Computed values

Ba2NiTaO6 (space group Fm-3m); r2SCAN+U; max. atomic moment 1.41 μB; magnetic polarization J 0.09 T; unsigned degree of spin polarisation at EF 100 %; energy gain of the FM state over the most stable alternative spin configuration 4.6 meV per magnetic atom
Ca2La2N3I (space group R-3m), without spin polarization; HSE06 hybrid DFT; calculated smallest valence-to-conduction band separation at the same k-point 1.71 eV; mass per unit volume 5.32 g/cc
rhombohedral lanthanum nickel manganese oxide (space group R-3); r2SCAN+U; calculated electronic band gap 1.83 eV [observed: La2NiMnO6 (monoclinic B-site ordered double perovskite, P21/c): band gap = 1.42 eV (ceramic, UV-visible absorption)]
t-tellurium; r2SCAN+rVV10; magnetization M 0.00 μ_B/atom
Y3Mg2N4Cl (space group R-3m); r2SCAN meta-GGA; heat of formation -1.68 eV/atom
LiNiO2 (space group C2/m); r2SCAN meta-GGA; mass per unit volume 4.87 g/cc; decomposition energy (negative if stable) 6 meV/atom; E_coh 4.53 eV/atom [observed: LiNiO2 (rhombohedral CsCl2I type, R-3m): density = 4.81 g/cm³]
Na2CrO3 (space group Fddd); r2SCAN meta-GGA; magnetization M 0.00 μ_B/atom
Sc3W15In2 (space group P4/mmm); DFT (PBE); magnetization M 0.02 μ_B/atom
Co5O8 (space group F-43m); r2SCAN+rVV10; max. atomic moment 2.63 μB; magnetic polarization J 0.47 T; unsigned degree of spin polarisation at EF 100 %; energy gain of the FM state over the most stable alternative spin configuration 29 meV per magnetic atom
K2BaO2 (space group C2/c); HSE06 hybrid DFT; heat of formation -1.57 eV/atom
Cs2HgSn (space group Cmcm); HSE06 hybrid DFT; calculated electronic band gap 0.74 eV
TiNbSi (space group P4/nmm); r2SCAN meta-GGA; heat of formation -0.66 eV/atom
LiAg2AlF6 (space group Fm-3m); r2SCAN meta-GGA; magnetization M 0.00 μ_B/atom
distrontium nitride (Sr2N) (space group R-3m); r2SCAN+rVV10; magnetization M 0.00 μ_B/atom
MgVO3 (space group Cmcm); r2SCAN+rVV10; heat of formation -2.83 eV/atom
CsLiWO4 (space group I-4); r2SCAN0; calculated electronic band gap 7.33 eV